LDA run on NdFeO3 (Pnma) finished: enthalpy of formation = -2.6 eV/atom [experiment: formation enthalpy = -1362 kJ/mol (298.15 K)]
r²SCAN, corrected for spin-orbit coupling run on gold monoselenide (AuSe) (C2/m) finished: enthalpy of formation = -0.1 eV/atom [experiment: formation enthalpy = -1.9 kcal/mol (α, 298 K)]
r²SCAN, corrected for spin-orbit coupling run on Pb3Bi(PO4)3 (Cc) finished: enthalpy of formation = -2.0 eV/atom
optB88-vdW run on ferruccite (sodium tetrafluoroborate) (Cmcm) finished: enthalpy of formation = -3.1 eV/atom [experiment: formation enthalpy = -1844.7 kJ/mol (298 K)]
AM05 run on rhodium silicide (RhSi) (P21/c) finished: enthalpy of formation = -0.9 eV/atom [experiment: RhSi (P213): formation enthalpy = -122.17 kJ/mol]
HSE06 run on potassium trihydrogen selenite (KH3Se2O6) (Pbcn) finished: enthalpy of formation = -1.1 eV/atom [experiment: formation enthalpy = -1329.1 kJ/mol (polycrystal, 298.15 K, solution calorimetry)]
r²SCANh run on MgNi3C (Pm-3m) finished: enthalpy of formation = -0.1 eV/atom
B3LYP run on Ca5(BO3)3F (Cm) finished: enthalpy of formation = -3.3 eV/atom
vdW-DF3-opt2 run on Ru2TiGe (Fm-3m) finished: enthalpy of formation = -0.7 eV/atom
HSEsol run on tetragonal PbTiO3 (P4mm) finished: enthalpy of formation = -2.4 eV/atom [experiment: formation enthalpy = -1145.2 kJ/mol (tetragonal, 298 K)]
r2SCAN run on C15 LuRh2 finished: enthalpy of formation = -0.8 eV/atom
vdW-DF3-opt2 run on hafnium germanate (HfGeO4) (I41/a) finished: enthalpy of formation = -2.8 eV/atom
r2SCAN run on 3R-zirconium dichloride finished: enthalpy of formation = -2.0 eV/atom [experiment: ZrCl2 (phase not stated): formation enthalpy = -124.3 kcal/mol (298 K)]
BEEF-vdW run on indium phosphide (InP) finished: enthalpy of formation = -0.2 eV/atom [experiment: formation enthalpy = -88.7 kJ/mol, or -0.46 eV/atom (298 K)]
PBEsol run on vanadium(III) chloride (VCl3) (R-3) finished: enthalpy of formation = -1.3 eV/atom [experiment: formation enthalpy = -143 kcal/mol, or -1.55 eV/atom (298 K)]
PBE run on GdVO4 (I41/amd) finished: enthalpy of formation = -3.0 eV/atom